DFT results

When MgMnCl4 in No. 10 is calculated with r2SCAN+U, the largest site-resolved magnetic moment is 4.50 μ_B, the saturation magnetic polarisation Js is 0.00 T and the ferromagnetic stabilization energy relative to the lowest competing magnetic order is -1 meV per magnetic atom.
When KCr2F6 in Fdd2 is calculated with r2SCAN+U (remark: the magnetic order is undecided), the largest site-resolved magnetic moment is 3.13 μ_B, the saturation magnetic polarisation Js is 0.57 T and the ferromagnetic stabilization energy relative to the lowest competing magnetic order is 0.0 meV per magnetic atom.
When Gd2CdPb2 in P4/mbm is calculated with DFT-r2SCAN, the largest site-resolved magnetic moment is 7.20 μ_B, the saturation magnetic polarisation Js is 0.00 T, the magnitude of the spin polarisation P at the Fermi energy is 0.0 % and the ferromagnetic stabilization energy relative to the lowest competing magnetic order is -20.5 meV per magnetic atom.
We ran DFT-PBEsol on Ca2Fe7Ge5 in No. 139 and found that its largest site-resolved magnetic moment is 2.30 μ_B, its saturation magnetic polarisation Js is 0.27 T, its magnitude of the spin polarisation P at the Fermi energy is 23 % and its ferromagnetic stabilization energy relative to the lowest competing magnetic order is -13 meV per magnetic atom.
When CsFeCl3F in Pmma is calculated with r2SCAN+U, the largest site-resolved magnetic moment is 3.91 μ_B, the saturation magnetic polarisation Js is 0.00 T and the ferromagnetic stabilization energy relative to the lowest competing magnetic order is -117.8 meV per magnetic atom.
When EuAlHO2 in No. 123 is calculated with DFT-r2SCAN, the largest site-resolved magnetic moment is 6.78 μ_B, the saturation magnetic polarisation Js is 1.56 T, the magnitude of the spin polarisation P at the Fermi energy is 100 % and the ferromagnetic stabilization energy relative to the lowest competing magnetic order is 8 meV per magnetic atom.
We ran DFT-r2SCAN on LiY4RhSi4 in No. 11 and found that its largest site-resolved magnetic moment is 0.15 μ_B, its saturation magnetic polarisation Js is 0.04 T, its magnitude of the spin polarisation P at the Fermi energy is 4 % and its ferromagnetic stabilization energy relative to the lowest competing magnetic order is 66 meV per magnetic atom.
We ran DFT-r2SCAN on U2Co2In in No. 127 and found that its largest site-resolved magnetic moment is 1.90 μ_B, its saturation magnetic polarisation Js is 0.39 T and its magnitude of the spin polarisation P at the Fermi energy is 39 %.
When Cs2ZnMn2Se4 in No. 134 is calculated with r2SCAN+rVV10, the largest site-resolved magnetic moment is 4.20 μ_B, the saturation magnetic polarisation Js is 0.00 T and the ferromagnetic stabilization energy relative to the lowest competing magnetic order is -103 meV per magnetic atom.
We ran DFT-PBE on CsEuInTe3 in Cmcm and found that its largest site-resolved magnetic moment is 6.81 μ_B, its saturation magnetic polarisation Js is 0.31 T, its magnitude of the spin polarisation P at the Fermi energy is 83 % and its ferromagnetic stabilization energy relative to the lowest competing magnetic order is 0.0 meV per magnetic atom.
We ran r2SCAN+U on Fe2VO3F3 in No. 1 and found that its largest site-resolved magnetic moment is 3.79 μ_B, its saturation magnetic polarisation Js is 0.00 T and its ferromagnetic stabilization energy relative to the lowest competing magnetic order is -71 meV per magnetic atom.
We ran DFT-r2SCAN on Cr4FeGaSi2 in No. 140 and found that its largest site-resolved magnetic moment is 2.71 μ_B, its saturation magnetic polarisation Js is 0.38 T, its magnitude of the spin polarisation P at the Fermi energy is 20 % and its ferromagnetic stabilization energy relative to the lowest competing magnetic order is -171 meV per magnetic atom.
Measurements on Ca2MnReO6 (P21/c) find an ordered moment of 4.35 μB (monoclinic double perovskite, for Mn, 2 K, neutron powder diffraction). We ran DFT-PBE on double perovskite Ca2MnReO6 in P21/c and found that its largest site-resolved magnetic moment is 3.44 μ_B, its saturation magnetic polarisation Js is 0.34 T, its magnitude of the spin polarisation P at the Fermi energy is 31 % and its ferromagnetic stabilization energy relative to the lowest competing magnetic order is 59 meV per magnetic atom.
We ran DFT-PBE on Sc6GaAl in No. 187 and found that its largest site-resolved magnetic moment is 0.26 μ_B, its saturation magnetic polarisation Js is 0.15 T, its magnitude of the spin polarisation P at the Fermi energy is 28 % and its ferromagnetic stabilization energy relative to the lowest competing magnetic order is 1 meV per magnetic atom.
We ran DFT-PBE on CeScO3 in Pnma and found that its largest site-resolved magnetic moment is 0.87 μ_B, its saturation magnetic polarisation Js is 0.00 T and its ferromagnetic stabilization energy relative to the lowest competing magnetic order is -2 meV per magnetic atom.
When KFeO2 (Pbca) is measured, the ordered moment is 3.91 μB (for Fe, neutron powder diffraction). When potassium ferrite in No. 122 is calculated with r2SCAN+U, the largest site-resolved magnetic moment is 3.68 μ_B, the saturation magnetic polarisation Js is 0.00 T and the ferromagnetic stabilization energy relative to the lowest competing magnetic order is -304.9 meV per magnetic atom.
We ran DFT-r2SCAN on UPtAsH in No. 156 and found that its largest site-resolved magnetic moment is 2.23 μ_B, its saturation magnetic polarisation Js is 0.00 T, its magnitude of the spin polarisation P at the Fermi energy is 0.0 % and its ferromagnetic stabilization energy relative to the lowest competing magnetic order is -5.4 meV per magnetic atom.
We ran DFT-r2SCAN on UMn2Si2 in No. 139 and found that its largest site-resolved magnetic moment is 3.13 μ_B, its saturation magnetic polarisation Js is 0.00 T, its magnitude of the spin polarisation P at the Fermi energy is 0.0 % and its ferromagnetic stabilization energy relative to the lowest competing magnetic order is -90 meV per magnetic atom.
When VReCl6 in No. 149 is calculated with DFT-HSE06, the largest site-resolved magnetic moment is 2.44 μ_B, the saturation magnetic polarisation Js is 0.00 T and the ferromagnetic stabilization energy relative to the lowest competing magnetic order is -22 meV per magnetic atom.
When LiCeMgHg in No. 216 is calculated with DFT-r2SCAN, the largest site-resolved magnetic moment is 1.04 μ_B, the saturation magnetic polarisation Js is 0.00 T, the magnitude of the spin polarisation P at the Fermi energy is 0.0 % and the ferromagnetic stabilization energy relative to the lowest competing magnetic order is -4.3 meV per magnetic atom.
We ran r2SCAN+U+rVV10 on Mn7Br13 in No. 1 and found that its largest site-resolved magnetic moment is 4.54 μ_B, its saturation magnetic polarisation Js is 0.52 T and its ferromagnetic stabilization energy relative to the lowest competing magnetic order is -12 meV per magnetic atom.
When Na2CrReO6 in P21/c is calculated with r2SCAN+U, the largest site-resolved magnetic moment is 2.25 μ_B, the saturation magnetic polarisation Js is 0.00 T and the ferromagnetic stabilization energy relative to the lowest competing magnetic order is -69 meV per magnetic atom.
When KCoO2 in No. 46 is calculated with r2SCAN+U, the largest site-resolved magnetic moment is 2.72 μ_B, the saturation magnetic polarisation Js is 0.00 T and the ferromagnetic stabilization energy relative to the lowest competing magnetic order is -312 meV per magnetic atom.
We ran DFT-r2SCAN on KCrP2Se7 in No. 5 and found that its largest site-resolved magnetic moment is 2.87 μ_B, its saturation magnetic polarisation Js is 0.00 T and its ferromagnetic stabilization energy relative to the lowest competing magnetic order is -3 meV per magnetic atom.